Computed values

- ordered Si₀.₈₇₅Ge₀.₁₂₅ in P-43m, cubic: DFT (PBE) volume 20.8 Å³ per atom
- ZrTa₆C₇ in Immm, orthorhombic: DFT (PBEsol) volume 11.2 Å³ per atom
- niobium diselenide in R-3m, rhombohedral: PBE+D3(BJ) volume 21.3 Å³ per atom [lab value: NbSe2 (P-6m2): volume = 22.24 Å³/atom (diffraction)]
- GaIn₂P₂As in Imm2, orthorhombic: DFT-LDA volume 23.8 Å³ per atom
- yttrium cobaltite in R-3c, rhombohedral: AM05 volume 10.0 Å³ per atom
- Zr₄Hf₄C₃N₅ in Cm, monoclinic: vdW-DF-C09 volume 12.0 Å³ per atom
- AlIn₆BN₈ in P-42m, tetragonal: MACE-MPA-0 (machine-learned potential) volume 13.5 Å³ per atom
- Ga₂InSb₃ in P3m1, trigonal: DFT-LDA volume 29.8 Å³ per atom
- zinc-blende Si₀.₅Ge₀.₅ in F-43m, cubic: DFT (PBEsol) volume 21.2 Å³ per atom
- Al₂YLuO₆ in P-3m1, trigonal: r2SCAN meta-GGA volume 11.4 Å³ per atom
- Al₂Ga₂NAs₃ in P-4m2, tetragonal: PET-OMAD-S (machine-learned potential) volume 18.8 Å³ per atom
- K2ZrMoSe6 in P4/mmm, at 6 GPa: DFT (PBEsol) volume 24.7 Å³ per atom
- Ca₃PCl₃ perovskite: PET-OMat-S+D3(BJ) (machine-learned potential) volume 25.6 Å³ per atom [lab value: volume = 26.22 Å³/atom (diffraction)]
- caesium hexafluorobromate in R-3, rhombohedral, uniaxial strain ∥ [0001]: -2.25%: DFT (PBEsol) volume 18.0 Å³ per atom [lab value: unstrained CsBrF6 (R-3): volume = 17.48 Å³/atom (diffraction)]
- Ti₂Al₃N₃O₄ in I-4m2, tetragonal, at a pressure of 8 GPa: PET-OMAD-S (machine-learned potential) volume 10.3 Å³ per atom
- ordered Ga₀.₆₂₅Al₀.₃₇₅Se in P3m1, trigonal, ε_biax = +2% in the (0001) plane: PBE+D3(BJ) volume 25.2 Å³ per atom
- InGa5N6 in Cm, +3% uniaxial strain along [001]: r2SCAN meta-GGA volume 12.3 Å³ per atom
- TaZrTe₄ in P-3m1, trigonal, uniaxial strain ∥ [11-20]: -0.75%: rev-vdW-DF2 volume 27.9 Å³ per atom
- ordered Sn₀.₃Si₀.₇ in R3m, rhombohedral, ε_biax = -1.6% in the (0001) plane: DFT (PBEsol) volume 23.5 Å³ per atom
- GeTi₂VO₈ in Cmm2, orthorhombic: DFT (PBE) volume 10.3 Å³ per atom
- alpha-platinum(IV) oxide in P-3m1, trigonal, ε_biax = +1.2% in the (0001) plane: PBE+D3(BJ) volume 12.0 Å³ per atom
- WTaN₂ in Pmm2, orthorhombic: r2SCAN meta-GGA volume 10.5 Å³ per atom
- orthorhombic strontium hydride, ε_biax = -2.4% in the (001) plane: SevenNet-0 (machine-learned potential) volume 14.5 Å³ per atom [lab value: unstrained SrH2 (Pnma): volume = 14.93 Å³/atom (293 K, diffraction)]
- HgAu₅SbO₆ in P-31c, trigonal: SevenNet-0 (machine-learned potential) volume 15.4 Å³ per atom